Simulation summary

rVV10 gives C16H12Te2 (space group P21) a cell volume per atom of 11.6 Å³/atom.

EAM (force field) predicts that Pt3CuNiAl3 (space group I4mm) (remark: doubtful: it relaxed to a cell whose proportions differ from the given one's by over 8%) has a cell volume per atom of 14.3 Å³/atom.

DFT-r2SCAN predicts that Mg2Cd3ZnO6 (space group P2/m) has a cell volume per atom of 11.9 Å³/atom.

DFT-r2SCAN gives Cs2LiAlH6 (space group Fm-3m) a cell volume per atom of 15.1 Å³/atom.

DFT-PBEsol predicts that o-hafnia (space group Pca21) (uniaxial strain ∥ [001]: -2.25%) has a cell volume per atom of 10.9 Å³/atom. When unstrained HfO2 (P21/c) is measured, the volume is 11.53 Å³/atom (diffraction).

PET-OMat-S+D3(BJ) (machine-learned potential) gives C6H15N3O7 (space group P21) (at p = 2 GPa) a cell volume per atom of 7.9 Å³/atom. As measured, C6H15N3O7 (P21) at ambient pressure has a volume of 8.83 Å³/atom (293 K, diffraction).

DFT-PBEsol predicts that ordered ScTa0.5Nb0.5O4 (space group Pnc2) ((001)-plane biaxial strain: -1.2%) has a cell volume per atom of 11.3 Å³/atom.

DFT-HSE06 predicts that TiWMn4 (space group P-3m1) has a cell volume per atom of 12.0 Å³/atom.

rev-vdW-DF2 predicts that AgCN (silver cyanide) (space group R3m) has a cell volume per atom of 18.5 Å³/atom.

DFT-PBEsol predicts that CuAuAl2Te4 (space group I-4) (at p = 2 GPa) has a cell volume per atom of 27.2 Å³/atom.

DFT-PBEsol gives VMoRh10 (space group Imm2) a cell volume per atom of 13.5 Å³/atom.

DFT-r2SCAN predicts that NaGaAsH (space group P63mc) has a cell volume per atom of 18.5 Å³/atom.

DFT-PBEsol predicts that Sc2Sn (space group P4/nmm) has a cell volume per atom of 23.0 Å³/atom.

MS-PBEl predicts that MgSc3Pt2 (space group P4/mmm) has a cell volume per atom of 19.4 Å³/atom.

DFT-r2SCAN gives CsVAs2S7 (space group C2) a cell volume per atom of 27.7 Å³/atom.

DFT-r2SCAN gives CuPS3 (space group P42/mnm) (at p = 4 GPa) a cell volume per atom of 18.8 Å³/atom.

HISS predicts that A15 triniobium aluminide (uniaxial strain ∥ [001]: -1%) has a cell volume per atom of 17.2 Å³/atom.

DFT-HSE06 predicts that InGa6As7 (space group R3m) ((0001)-plane biaxial strain: -0.8%) has a cell volume per atom of 23.3 Å³/atom.

DFT-PBEsol gives Zr2VRh3 (space group Immm) a cell volume per atom of 16.3 Å³/atom.

r²SCANh predicts that MgWN2 (space group P63/mmc) has a cell volume per atom of 9.6 Å³/atom.

DFT-PBEsol gives Fe3Pd2Ni (space group Imma) ((001)-plane biaxial strain: +1.6%) a cell volume per atom of 12.6 Å³/atom.

PET-MAD-S 1.6 (machine-learned potential) gives ordered Mg0.375Zn0.625S0.75Se0.25 (space group P3m1) a cell volume per atom of 21.5 Å³/atom.

DFT-HSE06 predicts that ordered Sn2HgS1.5Te1.5 (space group Pm) (at p = 3 GPa) has a cell volume per atom of 27.9 Å³/atom.

rev-vdW-DF2 predicts that Ti3VSe8 (space group P-3m1) has a cell volume per atom of 21.0 Å³/atom.

DFT-HSE06 predicts that PbSeS (space group P4/mbm) has a cell volume per atom of 25.4 Å³/atom.

DFT-PBEsol predicts that Nb3VAu2 (space group P-1) has a cell volume per atom of 16.5 Å³/atom.

DFT-r2SCAN gives Rb5RhTeO2 (space group P4/mmm) a cell volume per atom of 34.0 Å³/atom.

DFT-PBEsol gives MgNiGa (space group I4mm) a cell volume per atom of 14.3 Å³/atom.

r²SCAN+D3(BJ) predicts that C28H14O6 (space group P21/c) (at p = 8 GPa) has a cell volume per atom of 7.6 Å³/atom. In the lab, C28H14O6 (P21/c) at ambient pressure shows a volume of 10.24 Å³/atom (diffraction).

DFT-PBEsol predicts that Ag2CuIn2 (space group C2/m) (+1.5% biaxial strain in the (010) plane) has a cell volume per atom of 18.3 Å³/atom.

DFT-r2SCAN gives ordered HgTl2Se0.5S0.5 (space group P2/m) a cell volume per atom of 32.1 Å³/atom.

SevenNet-l3i5 (machine-learned potential) gives ordered Hf0.5Zr0.5Si (space group P4/mmm) (uniaxial strain ∥ [100]: +1%) a cell volume per atom of 19.6 Å³/atom.